Benchmark for C6H12N4OS (P-1)

Volume
- calculated, r²SCAN+rVV10: 8.85 Å³/atom
- experiment: 9.28 Å³/atom (100 K, diffraction)